Simulation summary

YSc3Te8 in C2 by r²SCAN -> cell volume per atom 28 Å³ per atom
V2FeNi3Zn6 in I4mm by r²SCAN (remark: doubtful) -> cell volume per atom 13 Å³ per atom
SrHOBr in P6₃mc by r²SCAN+D3(BJ) -> cell volume per atom 20 Å³ per atom
Ba₃Pb₅Si₄O₁₆ in Pm by MACE-MPA-0 (machine-learned potential) -> cell volume per atom 17 Å³ per atom
Sr₂AgAuBi₂ in P-4m2 by AM05 -> cell volume per atom 30 Å³ per atom
Hf₃ZrNb₂V₂N₈ in P1 by HSE -> cell volume per atom 11 Å³ per atom
LaCuS₂ in R-3m by MACE-MPA-0 (machine-learned potential) -> cell volume per atom 30 Å³ per atom; vs measured: LaCuS2 (P21/c): volume 20.70 Å³/atom (diffraction)
LaRuSn₃ in I4mm by GGA-PBEsol -> cell volume per atom 25 Å³ per atom; vs measured: LaRuSn3 (Pm-3n): volume 23.34 Å³/atom (diffraction)
In₃GaPSb₃ in Cm by GGA-PBEsol -> cell volume per atom 30 Å³ per atom
ZnCdHgS₃ in Cc by r²SCAN -> cell volume per atom 23 Å³ per atom
Ti₂VSi₆ in C222 by SevenNet-0 (machine-learned potential) -> cell volume per atom 14 Å³ per atom
Ir2YO6 in P-31m by HSE -> cell volume per atom 12 Å³ per atom
BaPbHgO₂Br₂ in Cm by r²SCAN+rVV10 -> cell volume per atom 25 Å³ per atom
ZnSiSbAs in I2₁2₁2₁ by LDA -> cell volume per atom 24 Å³ per atom
SmSeO3Cl in Pnma by GGA-PBEsol -> cell volume per atom 19 Å³ per atom
NaCl-type dysprosium monosulfide by r²SCAN (remark: not the ground state) -> cell volume per atom 22 Å³ per atom
LaCu₂InO₄ in P-3m1 by HSE -> cell volume per atom 16 Å³ per atom
Mg₂Hg₂STe₃ in Cm by GGA-PBEsol -> cell volume per atom 31 Å³ per atom
LaIrRhSb₂ in P4/nmm by SevenNet-l3i5 (machine-learned potential) -> cell volume per atom 22 Å³ per atom
ScAgAl in P-62c by HISS -> cell volume per atom 19 Å³ per atom
IrPtCo₆Si₄ in Pm by GGA-PBEsol -> cell volume per atom 11 Å³ per atom
Fe4PtPd2Ni3 in P4mm by GGA-PBEsol -> cell volume per atom 12 Å³ per atom
Pb₆STe₂Se₃ in C2/m by r²SCAN -> cell volume per atom 31 Å³ per atom
Cs4KAu5 in P4/mmm by r²SCAN -> cell volume per atom 37 Å³ per atom
HfSn₃S₈ in Cm by PET-MAD-S 1.6+D3(BJ) (machine-learned potential) -> cell volume per atom 23 Å³ per atom
NbWB in P2₁/m by PET-MAD-S 1.6 (machine-learned potential) -> cell volume per atom 13 Å³ per atom
Al₂SiSe in I-42d by HSE -> cell volume per atom 23 Å³ per atom
Ca₃PdAl₃Ge₂ in P-62m by SG4 -> cell volume per atom 20 Å³ per atom
AlSb (aluminium antimonide) in P4₂/mnm by PET-OMat-S (machine-learned potential) -> cell volume per atom 32 Å³ per atom; vs measured: AlSb (F-43m): volume 28.86 Å³/atom (diffraction)
BaZrN2 in P4/nmm by HSE -> cell volume per atom 18 Å³ per atom
BaSrSnBiO₆ in F-43m by TPSS -> cell volume per atom 15 Å³ per atom
Cd₄HgSe₅ in R3m by GGA-PBEsol -> cell volume per atom 28 Å³ per atom